With r²SCAN+SOC, we obtain for fcc Ir (Fm$\bar{3}$m, No. 225) an electronic density of states near the Fermi level (within about 0.4 eV) of 0.891 states/eV per atom.
Calculations on a $\mathrm{V_{Te}}$ (q = 0) center (site 4 of 5) in orthorhombic ordered Hg$_{0.875}$Zn$_{0.125}$Te (Amm2, No. 38) (supercell of 32 atoms) with hybrid DFT (HSE06) yield a calculated largest gap near E$_F$ of 0.813 eV and a calculated energy gap between occupied and unoccupied states of 0.813 eV.
With BEEF-vdW, we obtain for Cu substituting for V in ZnV2O4 (Fd-3m) (1 in 8) (remark: not the ground state; doubtful: it includes the strain energy of another functional's geometry) a substitution energy of 3.11 eV.
With PBEsol+SOC, we obtain for a (0001)-oriented surface of trigonal Ru$_2$Co (P$\bar{3}$m1, No. 164) (18.9 Å slab) a surface formation energy of 2.80 J m-2.
With DFT (r2SCAN), we obtain for L12 ZrRh$_3$ (Pm$\bar{3}$m, No. 221) a unit-cell parameter a of 3.930 Å. When it is measured, a = 3.887 Å (diffraction).
With MACE-MPA-0 (machine-learned potential), we obtain for tetragonal LaScRhSi$_2$ (I$\bar{4}$m2, No. 119) an isotropic shear modulus μ (Hill approximation) of 48.96 GPa, a Hill-averaged Young's modulus of 127.4 GPa, an elastic tensor component C$_{11}$ of 150.8 GPa, an elastic tensor component C$_{12}$ of 84.71 GPa, an elastic tensor component C$_{13}$ of 80.80 GPa and an elastic tensor component C$_{33}$ of 168.6 GPa.
With hybrid DFT (HSE06), we obtain for cubic LiCu$_3$ZrSe$_4$ (P$\bar{4}$3m, No. 215) an atomic volume of 22.3 A^3/atom.
With r²SCAN+SOC, we obtain for a $\mathrm{V_{Sb}}$ (q = 0) center (5-fold site) in tetragonal Ba$_2$Pd$_4$SnSb$_3$ (P$\bar{4}$m2, No. 115) (supercell of 30 atoms) an electronic density of states near the Fermi level (within about 0.4 eV) of 0.451 states/eV per atom.
With LDA+U, we obtain for a $\mathrm{Hg_{Li}}$ center in hexagonal RbLiCrO$_4$ (P6$_3$, No. 173) (1/6 substitution) a calculated largest gap near E$_F$ of 1.837 eV and a calculated energy gap between occupied and unoccupied states of 0.241 eV.
Calculations on the (101) surface plane of ThCr2Si2-type NdCo₂P₂ (3.5 Å slab) with DFT (PBEsol) yield a calculated band gap E$_g$ of 0.00 eV.
With DFT (PBEsol), we obtain for Hf substituting for Sc (14-fold site) in Sc3Rh4Zn (R-3m) (1 in 12) a substitution energy of -0.12 eV.
With DFT (r2SCAN), we obtain for a two-dimensional structure of HfSnSSe$_3$ an ionization potential of 6.40 eV.